We ran GGA-PBEsol on tetragonal YPd3Ge in No. 99 and found that its average volume per atom is 17.8 Å³ per atom. We ran SevenNet-l3i5 (machine-learned potential) on hexagonal CsW3O9 in No. 191 (-0.5% uniaxial strain along [0001]) and found that its average volume per atom is 14.7 Å³ per atom. Measurements on Nd2O2Se (P-3m1) find a volume of 19.12 Å³/atom (diffraction). When trigonal Nd2O2Se in No. 164 is calculated with GGA-PBEsol, the average volume per atom is 18.4 Å³ per atom. When trigonal CdPbAsCl in No. 156 is calculated with rev-vdW-DF2, the average volume per atom is 27.5 Å³ per atom. We ran MACE-MPA-0 (machine-learned potential) on monoclinic ordered In1.5Al1.5As1.5Sb0.5Bi in No. 8 and found that its average volume per atom is 30.3 Å³ per atom. When trigonal ordered In0.75Ga0.25Te0.5Se0.5 in No. 156 (+0.5% biaxial strain in the (0001) plane) is calculated with PBE+D3(BJ), the average volume per atom is 30.8 Å³ per atom. We ran PET-OMat-S (machine-learned potential) on rhombohedral PbSnPCl in No. 160 and found that its average volume per atom is 28.0 Å³ per atom. We ran GGA-PBEsol on tetragonal Ti2CoCu in No. 123 and found that its average volume per atom is 13.3 Å³ per atom. When cubic ordered Ni2Sn0.5Ge0.5O4 in No. 216 is calculated with PBE+U, the average volume per atom is 10.9 Å³ per atom. We ran optB88-vdW on trigonal AgYNF in No. 156 (remark: doubtful) and found that its average volume per atom is 17.1 Å³ per atom. Experimentally, unstrained PtFe (P4/mmm) has a volume of 13.80 Å³/atom (diffraction). We ran GGA-PBEsol on PtFe in R-3m (-3% biaxial strain in the (0001) plane) (remark: not the ground state) and found that its average volume per atom is 12.8 Å³ per atom. We ran r²SCAN on orthorhombic ordered Ta0.5Nb0.5WCN in No. 25 (+4.5% biaxial strain in the (001) plane) and found that its average volume per atom is 11.4 Å³ per atom. We ran PBE+D3(BJ) on trigonal ordered In0.125Ga0.875Se in No. 156 (-1.5% biaxial strain in the (0001) plane) and found that its average volume per atom is 24.5 Å³ per atom. We ran GFN1-xTB (tight binding) on zinc blende Sn0.5Ge0.5 (-1.5% biaxial strain in the (001) plane) and found that its average volume per atom is 28.0 Å³ per atom. In the lab, Fe3Sn (P63/mmc) shows a volume of 13.98 Å³/atom (diffraction). We ran GGA-PBEsol on Fe3Sn in P63/mmc (no spin) and found that its average volume per atom is 12.3 Å³ per atom. We ran rev-vdW-DF2 on MoTiTe4 in P-6m2 and found that its average volume per atom is 26.1 Å³ per atom. We ran GGA-PBEsol on orthorhombic NaTlZn2Br6 in No. 25 (at 5 GPa) and found that its average volume per atom is 24.6 Å³ per atom. Measurements on Cu2FeGeS4 (I-42m) find a volume of 18.63 Å³/atom (diffraction). When Cu2FeGeS4 in I-42m is calculated with GGA-PBE (remark: not the ground state), the average volume per atom is 18.8 Å³ per atom. As measured, BiOCl (P4/nmm) has a volume of 18.52 Å³/atom (diffraction). When tetragonal BiOCl in P4/nmm is calculated with RPBE+D3, the average volume per atom is 19.6 Å³ per atom. Measurements on unstrained LiNbO3 (R-3c) find a volume of 10.29 Å³/atom (diffraction). We ran WC on paraelectric LiNbO3 in R-3c (+1.5% biaxial strain in the (0001) plane) and found that its average volume per atom is 10.9 Å³ per atom. When rhombohedral GaInAsBi in No. 160 is calculated with PBEsol+D3(BJ), the average volume per atom is 28.8 Å³ per atom. In experiments on unstrained MoP (P-6m2), the volume is 14.35 Å³/atom (diffraction). We ran WC on hexagonal MoP in No. 187 (-1.6% biaxial strain in the (0001) plane) and found that its average volume per atom is 14.0 Å³ per atom. When MnFe3 in P-6m2 is calculated with r²SCAN, the average volume per atom is 10.1 Å³ per atom. We ran r²SCAN on monoclinic ordered Hg0.125Zn0.875Te in No. 6 and found that its average volume per atom is 29.4 Å³ per atom. When BaSrHfSnO6 in F-43m (+0.75% uniaxial strain along [110]) is calculated with PET-OMat-S (machine-learned potential), the average volume per atom is 14.4 Å³ per atom. When tetragonal HfWSe8 in No. 89 is calculated with MACE-MPA-0 (machine-learned potential), the average volume per atom is 23.7 Å³ per atom. Experimentally, unstrained ZrSi2 (Cmcm) has a volume of 16.79 Å³/atom (diffraction). When C49 ZrSi2 (+2.4% biaxial strain in the (001) plane) is calculated with GGA-PBE, the average volume per atom is 17.4 Å³ per atom. When orthorhombic ordered Hf0.5Ti0.5GeSi in No. 22 (-1.2% biaxial strain in the (001) plane) is calculated with PET-OMAD-S (machine-learned potential), the average volume per atom is 15.4 Å³ per atom. When SnGeSiS6 in Cc (-2% biaxial strain in the (001) plane) is calculated with PET-OMat-S (machine-learned potential), the average volume per atom is 25.2 Å³ per atom. When orthorhombic ordered Cd0.5Mg0.5S0.75Te0.25 in No. 47 is calculated with SevenNet-l3i5 (machine-learned potential), the average volume per atom is 21.7 Å³ per atom. We ran r²SCAN on trigonal B2NAs in No. 156 and found that its average volume per atom is 9.8 Å³ per atom. We ran SCAN on TiTaRu2 in Fm-3m and found that its average volume per atom is 14.9 Å³ per atom.